1. epsilon-TiH2 [I4/mmm]: MACE-MPA-0 (machine-learned potential) (remark: doubtful: it relaxed to a cell whose proportions differ from the given one's by over 8%; without LO-TO splitting) highest-frequency Γ mode without LO–TO splitting 1270 cm^-1
2. LiNbO₃ [C2/m], -0.5% (001) biaxial strain: HSE06@PBE computed band-gap energy 5.49 eV; vs lab value: unstrained LiNbO3 (trigonal, R3c): band gap 4.2 eV (single crystal)
3. ScNbO₄ [P4̄m2]: DFT (PBE) formation energy from the elements -2.92 eV/atom
4. Ti₂CoSi [F4̄3m], (001) plane strained biaxially by +2%, remaining dimensions unchanged: DFT (LDA) computed band-gap energy 0.00 eV
5. Zn₂PI [P6̄m2], under 0.5 GPa pressure: rVV10 (remark: without LO-TO splitting) highest-frequency Γ mode without LO–TO splitting 201 cm^-1
6. Al₃P₂As [P3m1]: PBE0 computed band-gap energy 2.72 eV
7. Mo₃NbO₈ [P2/m]: DFT (PBE) mean Mo-site bond distance (CN = 6) 2.047 Å
8. rhombohedral FeF3 [R-3c]: DFT (LDA) cell volume per atom 11.3 A^3/atom; vs lab value: volume 12.98 Å³/atom (diffraction)
9. RuRhCo₂ [P3m1], (0001) plane strained biaxially by +1.5%, remaining dimensions unchanged: DFT (PBEsol) (remark: doubtful) strain energy 10.34 meV/atom
10. MgCdS₂ [R3m], (0001) plane strained biaxially by +2%, remaining dimensions unchanged: PET-OMat-S (machine-learned potential) lowest ω_opt(Γ) (< 0 if imaginary) 64.96 cm^-1
11. GaTe, sheet, +1.5% biaxial strain in its plane: PBE+D3(BJ) hole effective mass (harmonic mean over directions) 1.638 m_e, strain energy 3.541 meV/atom, average in-plane stress (tensile positive) 1.029 N/m
12. Rh3Pb2S2 [R-3m], +2% biaxial strain in the (0001) plane: DFT (PBE) density of states within about 0.2 eV of the Fermi energy 0.583 states/eV per atom
13. In₅Sc₃N₈ [P4̄2m]: SevenNet-l3i5 (machine-learned potential) (remark: without LO-TO splitting) highest-frequency Γ mode without LO–TO splitting 591 cm^-1
14. CuSn₃ [C2/m], under 4 GPa pressure: DFT (LDA) cell volume per atom 21.2 A^3/atom
15. rock-salt ScBi [Fm3̄m], uniaxial [111] strain of +1%: RPBE density of states within about 0.2 eV of the Fermi energy 0.199 states/eV per atom, average Fermi velocity 5.865 10⁵ m/s, strain energy 0.473 meV/atom, stress along the uniaxial loading direction (positive for tension) 0.541 GPa
16. Ta₂MoN₃ [P6̄]: DFT (PBE) cell volume per atom 11.4 A^3/atom